crystal & space group & case & lab value & functional & remark & result \\
\hline
tetragonal PtCo$_2$Al & #119 & - & - & PBEsol & - & mean atomic volume 12.3 A^3/atom \\
BaBi & P-62m & - & - & PBEsol & - & C44 18.64 GPa; ν$_H$ 0.301; isotropic aggregate V$_P$ 2.647 km s⁻¹; polycrystalline transverse sound velocity 1.412 km s⁻¹; Debye temperature (elastic) 133.1 K \\
ThSi2-type YSi$_2$ & #141 & - & a = 4.04, c = 13.42 Å (alpha-ThSi2 type), density = 4.39 g/cm³ (tetragonal, theoretical density) & PBEsol & - & lattice parameter a 3.912 angstrom; cell length c 14.68 angstrom; theoretical density 4.289 g cm⁻³; average nearest-neighbor distance ⟨d$_{NN}$⟩ 2.562 angstrom \\
tetragonal Mg$_2$CdZnO$_4$ & #99 & - & - & PBEsol & without LO-TO splitting & maximum zone-center phonon frequency (no LO-TO splitting) 562 cm⁻¹ \\
tetragonal AuAg$_4$ & #87 & P = 2.5 GPa & - & r2SCAN & - & lattice parameter a 6.434 angstrom; cell length c 4.099 angstrom; theoretical density 12.30 g cm⁻³; average nearest-neighbor distance ⟨d$_{NN}$⟩ 2.874 angstrom; shortest Ag–neighbor distance in the first coordination shell 2.874 angstrom; distance from Ag to its farthest first-shell neighbor 2.890 angstrom \\
tetragonal MgCdPt$_2$In$_2$ & #115 & +1% equibiaxial strain in (001) & - & r2SCAN & - & mean atomic volume 21.6 A^3/atom \\
SrTa2O6 & Pbam & - & - & MACE-MPA-0 (machine-learned potential) & - & highest Γ-point phonon frequency of the simulation cell 842.9 cm⁻¹ \\
monoclinic CdHgS$_2$ & #5 & - & - & rVV10 & - & theoretical density 6.676 g cm⁻³; average nearest-neighbor distance ⟨d$_{NN}$⟩ 2.484 angstrom; lattice parameter a 20.52 angstrom; unit cell dimension b 4.114 angstrom; cell length c 7.106 angstrom; conventional-cell β 110.2 deg \\
triclinic Ta$_2$As$_3$P & #1 & - & - & HSE06 & - & mean atomic volume 17.2 A^3/atom \\
rhombohedral NbTa$_2$C$_2$ & #166 & - & - & MACE-MPA-0 (machine-learned potential) & - & C44 141.5 GPa; ν$_H$ 0.276; isotropic aggregate V$_P$ 6.520 km s⁻¹; polycrystalline transverse sound velocity 3.628 km s⁻¹; Debye temperature (elastic) 512.8 K \\
monoclinic Hf$_3$S$_5$Se & #8 & - & - & rVV10 & - & bulk modulus B 38 GPa \\
rhombohedral CsKH$_2$ & #160 & - & - & vdW-DF & - & conduction-band effective mass 0.47 m0 \\
monoclinic Cu$_2$CoIrS$_4$ & #6 & - & - & N12 & - & calculated bandgap energy 0.56 eV \\
monoclinic Li$_2$NaInI$_4$ & #10 & - & - & PET-MAD-S 1.6 (machine-learned potential) & - & mean atomic volume 32.0 A^3/atom \\
rhombohedral BaAl$_2$B$_2$O$_7$ & #155 & - & - & PBEsol & - & ε$_s$ 6.0 \\
rhombohedral K$_3$YI$_6$ & #148 & - & - & PBEsol & - & mean atomic volume 46.2 A^3/atom \\
tetragonal WOI$_4$ & #87 & - & - & r2SCAN+rVV10 & - & theoretical density 6.344 g cm⁻³; average nearest-neighbor distance ⟨d$_{NN}$⟩ 2.429 angstrom; lattice parameter a 9.880 angstrom; cell length c 3.794 angstrom; average I-site bond length (first coordination sphere) 2.695 angstrom \\
VNbAs2P2 & Cm & - & - & SOGGA & - & mean atomic volume 15.4 A^3/atom \\
orthorhombic MgCuZn & #74 & - & - & HSE06 & - & calculated bandgap energy 0.00 eV \\
NiSe2 & P-3m1 & -1.2% biaxial strain in the (0001) plane & - & LDA & - & D(E) averaged from about 0.2 eV below to about 0.2 eV above E$_F$ 0.508 states/eV per atom; avg. Fermi velocity v$_F$ 4.974 10⁵ m/s \\
Sn2CrMoS8 & P3m1 & - & - & rVV10 & not the ground state & E$_f$ -0.41 eV atom⁻¹ \\
Ba3PtO4 & I4/mmm & - & - & r2SCAN & doubtful & orientationally averaged effective hole mass (harmonic average) 2.898 m0 \\
pyrite-type SnO$_2$ & #205 & uniaxial [111] strain of -0.5% & unstrained SnO2 (rutile, P42/mnm): highest zone-centre phonon = 779.2 cm⁻¹ (powder, Raman) & N12 & without LO-TO splitting & maximum zone-center phonon frequency (no LO-TO splitting) 643 cm⁻¹ \\
cubic Rb$_3$SO$_4$F & #215 & - & - & vdW-DF3-opt2 & - & mean atomic volume 19.7 A^3/atom \\